PET-OMat-S (machine-learned potential) predicts that B1 ZrN (001) (film 13.8 angstroms in thickness) has a γ_surf of 1.16 J/m².
DFT (PBEsol) predicts that rhombohedral LaGaO3 (11-20) (film 11.1 angstroms in thickness) has a calculated min. direct gap of 2.812 eV. In experiments on bulk LaGaO3 (Pnma), the band gap is 4.4 eV.
MACE-MPA-0 (machine-learned potential) predicts that WC-type MoN (11-20) in P-6m2 (film 4.3 angstroms in thickness) has a γ_surf of 1.99 J/m².
RPBE predicts that monoclinic PdTeSe (010) in C2/m (film 4.0 angstroms in thickness) (remark: doubtful: it includes the strain energy of another functional's geometry) has a γ_surf of 0.22 J/m².